half-Heusler HfPtGe, under uniaxial strain of +2.4% in the [001] direction
functional: HSE06
calculated E$_{gap}$: 1.4 eV

zinc gallium telluride (No. 166)
functional: HSE06+D3(BJ)
calculated E$_{gap}$: 0.6 eV
measured: ZnGa2Te4 (defect chalcopyrite, I-4): band gap 1.35 eV (298 K, structure uncertain)

magnesium zinc telluride (MgZn$_{4}$Te$_{5}$) (No. 166)
functional: HSE06
calculated E$_{gap}$: 0.0 eV

intermetallic Mo$_{3}$Ir (No. 10)
functional: MGGAC
calculated E$_{gap}$: 0.0 eV
measured: Mo3Ir (Pm-3n): band gap 0 eV (a metal, no gap)

In2GaAlP3Sb (Cm), -2% biaxial strain in the (001) plane
functional: PBEsol
calculated E$_{gap}$: 0.2 eV

Hf$_{3}$Ge$_{3}$N$_{8}$ (No. 166), under biaxial strain of +1.5% in the (11$\bar{2}$0) plane
functional: HSE06
calculated E$_{gap}$: 2.4 eV

Ta2W2O11 (R-3m)
functional: HSE06+D3
calculated E$_{gap}$: 4.3 eV

CsKBr2 (R-3m)
functional: HSE06
calculated E$_{gap}$: 5.4 eV

SrGaB$_{2}$O$_{6}$ (No. 148), under biaxial strain of +0.5% in the (0001) plane
functional: PBEsol
calculated E$_{gap}$: 0.0 eV

yttrium scandium gallium nitride (YSc$_{3}$Ga$_{2}$N$_{6}$) (No. 10), lattice fixed to that of YSc$_{3}$In$_{2}$N$_{6}$
functional: HISS
calculated E$_{gap}$: 2.1 eV

In$_{5}$As$_{3}$S$_{2}$O (No. 25)
functional: HSE12
calculated E$_{gap}$: 1.2 eV

Pt$_{3}$Se$_{4}$Te$_{2}$ (No. 156), under uniaxial strain of +1.6% in the [11$\bar{2}$0] direction, other dimensions fixed
functional: LDA
calculated E$_{gap}$: 0.0 eV

SrGeSe$_{2}$ (No. 8)
functional: LAK
calculated E$_{gap}$: 1.6 eV

ScRbGeCl6 (P312, #149), (10-10)-plane biaxial strain: -1.5%
functional: HSE06
calculated E$_{gap}$: 4.4 eV

GeSb$_{2}$Se$_{2}$Te$_{2}$ (No. 166), under biaxial strain of -2% in the (10$\bar{1}$0) plane
functional: HSE06
calculated E$_{gap}$: 0.0 eV

aluminum indium sulfide (AlInS$_{2}$) (No. 166)
functional: r²SCAN
calculated E$_{gap}$: 0.0 eV